Compound; Space group; Case; Functional; Remark; Result; expt.
LaCrOSe2; Pnma; -; r²SCAN; -; "ρ_calc 6.21 g cm⁻³; decomposition energy ΔE_d (compound minus competing phases) -35 meV atom⁻¹; energy of cohesion 5.23 eV atom⁻¹"; -
TcSi; P213; (321) surface; r²SCAN; -; surface energy σ 2.65 J m⁻²; -
Ba10Bi7Nb3O30 (barium bismuth niobium oxide); P-1; -; HSE; -; calculated bandgap 1.59 eV; -
Y6C2N; C2/m; -; r²SCAN; -; "maximum local magnetic moment 0.04 Bohr magnetons; J_s 0.05 T; magnitude of the spin polarization at the Fermi level 8 %"; -
Ca4LaTe5 (calcium lanthanum telluride); I4/mmm; -; r²SCAN; -; E_f -1.89 eV atom⁻¹; -
ordered ZnSnSb1.5P0.5; C2; (001) face; r²SCAN; may be polar; surface energy σ 0.57 J m⁻²; -
calcite-type BO3Sc; -; -; r²SCANh; -; "high-frequency dielectric constant 3.44; min ω_opt(Γ) 192 cm^-1; maximum phonon frequency ω_max at Γ (with NAC) 1405 cm^-1"; -
CN2Zr6; P-31m; -; r²SCAN, for the best-conducting or the mean polarisation; above a zero of ε1 at 0.61 eV that is too damped to count; energy of the first plasmon for the polarisation of highest conductivity or averaged over polarisations 16.17 eV; -
LuMoO4 (lutetium molybdenum oxide); C2/c; (11-1) face; r²SCAN; -; surface energy σ 1.17 J m⁻²; -
Al2GeSe; I-42d; -; HSE; -; highest principal lattice thermal conductivity at room temperature from the Peierls–Boltzmann equation with the HSE06 hybrid functional 22.62 W/m·K; -
Br2CrI4Mn2; C2/m; -; HSE; -; calculated smallest direct gap 2.45 eV; -
orthoenstatite-type GeMgO3; -; -; HSE; -; calculated smallest direct gap 4.99 eV; optical gap = 5.68 eV (polycrystal, 295 K, diffuse reflectance)
β-O4SnW; -; -; r²SCAN; -; E_f -2.00 eV atom⁻¹; O4SnW (phase not stated): formation enthalpy = -1163 kJ/mol (298 K)
Hf4C3 (hafnium carbide); C2/c; -; r²SCAN; -; magnetization M 0.00 μ_B/atom; -
PbPd3O6 (lead palladium oxide); Cmmm; -; HSE; -; calculated bandgap 0.00 eV; -
GaAl2N3; Cmc21; -; TASK; -; TASK-calculated energy separation between the lowest direct gap and the fundamental gap 0.00 eV; -
LaSiTe3; P21/c; -; r²SCAN; -; V/N 32.9 Å³ per atom; -
CaLaGa3S7 (calcium lanthanum gallium sulfide); Cmm2; (311) face; r²SCAN+rVV10; -; surface energy σ 0.69 J m⁻²; -
MgZn2As2 (magnesium zinc arsenide); P-3m1; (10-11) face; r²SCAN+rVV10; -; ionization potential (IP) 4.28 eV; -
Pd6Ag5Ga; Immm; -; r²SCAN; -; magnetization M 0.00 μ_B/atom; -
chalcopyrite As2MgSn; -; -; r²SCANh; -; calculated bandgap 1.45 eV; -
ThHfN2; I41/amd; -; r²SCAN; -; bulk modulus 217 GPa; -
AgAlCl4 (silver aluminum chloride); I-4; -; r²SCAN+rVV10; -; V/N 26.5 Å³ per atom; -
MgBe2P2 (magnesium beryllium phosphide); P-3m1; -; r²SCAN; -; magnetization M 0.00 μ_B/atom; -
melilite-type Be2Ho2O7Si; -; -; r²SCAN; -; "modulus of elasticity in shear 99 GPa; elastic modulus 251 GPa"; -
MgCd2Te3; Cc; -; HSE; -; magnetization M 0.00 μ_B/atom; -
KCdScTe3 (potassium cadmium scandium telluride); Cmcm; -; HSE; with a line 75% as strong at 75 cm⁻¹; position of the strongest Raman peak (HSE06) 134 cm^-1; -
Ba2BiIrO6 (barium bismuth iridium oxide); R-3; -; r²SCAN; -; "maximum local magnetic moment 0.85 Bohr magnetons; J_s 0.00 T; magnetic energy difference ΔE = E_other − E_FM (lowest-energy other order) -3 meV per magnetic atom"; -
La3GaTe6 (lanthanum gallium telluride); Cmc2_1; -; r²SCAN+rVV10; -; "modulus of elasticity in shear 18 GPa; elastic modulus 46 GPa"; -
Sc2BiSe (scandium bismuth selenide); P-6m2; -; r²SCAN+rVV10; -; V/N 23.9 Å³ per atom; -
YSbSe3; P21/m; -; r²SCAN; -; high-frequency dielectric constant 8.55; -
CaScRh2 intermetallic; P4/mmm; -; r²SCAN; -; bulk modulus 102 GPa; -